{"compound": "epsilon-InSe", "method": "r2SCAN+D4", "computed bandgap [eV]": 0.8, "expt.": "band gap 1.31 eV (4 K, near-band-edge photoluminescence peak)"}
{"compound": "ilmenite-type LiAsO3", "space_group": "R-3", "method": "PBEsol", "computed bandgap [eV]": 3.6}
{"compound": "SnTiC2", "space_group": "R-3m", "system": "-3.6% biaxial (0001) strain at constant perpendicular cell length", "method": "PBE", "computed bandgap [eV]": 0.0}
{"compound": "Al3AsSb2", "space_group": "Imm2", "method": "r2SCAN", "computed bandgap [eV]": 1.3}
{"compound": "AlNbO4", "space_group": "Pbcn", "method": "PBE0", "computed bandgap [eV]": 5.0}
{"compound": "SnWO5", "space_group": "Amm2", "method": "LDA", "computed bandgap [eV]": 0.0}
{"compound": "Ge2Si", "space_group": "I-4m2", "system": "+2% (110) biaxial strain", "method": "GW (G0W0@PBE)", "computed bandgap [eV]": 0.6}
{"compound": "SnC", "space_group": "P63mc", "system": "+3% (0001) biaxial strain", "method": "GW (G0W0@PBE)", "computed bandgap [eV]": 0.8}
{"compound": "β-SiC", "system": "+2% (001) biaxial strain", "method": "GFN1-xTB (tight binding)", "computed bandgap [eV]": 1.8, "expt.": "unstrained SiC (3C, F-43m): band gap 2.3 eV (indirect)"}
{"compound": "MgSiSe3", "space_group": "Cm", "system": "at 1.5 GPa", "method": "LDA", "computed bandgap [eV]": 0.7}
{"compound": "Y2O3", "space_group": "Pbcn", "method": "HSE06@PBE", "computed bandgap [eV]": 6.2, "expt.": "Y2O3 (bixbyite, Ia-3): band gap 5.5 eV"}
{"compound": "cubic perovskite SrTiO3", "system": "+1% (001) biaxial strain", "method": "PBEsol", "computed bandgap [eV]": 1.8, "expt.": "unstrained SrTiO3 (perovskite, Pm-3m): band gap 3.25 eV (indirect)"}
{"compound": "Sc2GeSiO7", "space_group": "Cm", "method": "HSE03", "computed bandgap [eV]": 6.1}
{"compound": "TaVO5", "space_group": "I4mm", "system": "constrained to the TaNbO5 lattice", "method": "LDA", "remark": "doubtful: the gap is so narrow that the bands may be crossed or inverted", "computed bandgap [eV]": 0.0}
{"compound": "HgZnS2", "space_group": "P63mc", "system": "at 3 GPa", "method": "GLLB-SC", "computed bandgap [eV]": 1.3}
{"compound": "ordered Ga0.5Al0.5N", "space_group": "P-6m2", "method": "GW (G0W0@PBEsol)", "computed bandgap [eV]": 2.9}
{"compound": "Rb2LiRhF6", "space_group": "P-3m1", "method": "HSE06@PBE", "computed bandgap [eV]": 4.6}
{"compound": "Mo2SSe2Te", "space_group": "P3m1", "system": "-0.75% biaxial strain in the (0001) plane", "method": "rSCAN", "computed bandgap [eV]": 0.5}
{"compound": "B2 AlNi", "space_group": "Pm-3m", "system": "on the lattice of AlCu", "method": "WC", "computed bandgap [eV]": 0.0, "expt.": "unstrained AlNi (CsCl structure, Pm-3m): band gap 0 eV (metallic, no gap)"}
{"compound": "TiSnO4", "space_group": "Cmmm", "method": "revPBE", "computed bandgap [eV]": 1.6}
{"compound": "CdV2O6", "space_group": "Fm-3m", "system": "at 10 GPa", "method": "HSEsol", "computed bandgap [eV]": 0.9}
{"compound": "2H-AlP", "system": "shear strain of +2.25% between the [11-20] and [0001] directions", "method": "TASK", "computed bandgap [eV]": 2.9, "expt.": "unstrained AlP (F-43m): band gap 2.45 eV (300 K, indirect absorption edge)"}
{"compound": "TaW5", "space_group": "Cmmm", "system": "at 3 GPa", "method": "r2SCAN", "computed bandgap [eV]": 0.0}
{"compound": "HfZr3O8", "space_group": "Amm2", "system": "+0.5% uniaxial strain along [100]", "method": "HSE06@PBE", "computed bandgap [eV]": 6.2}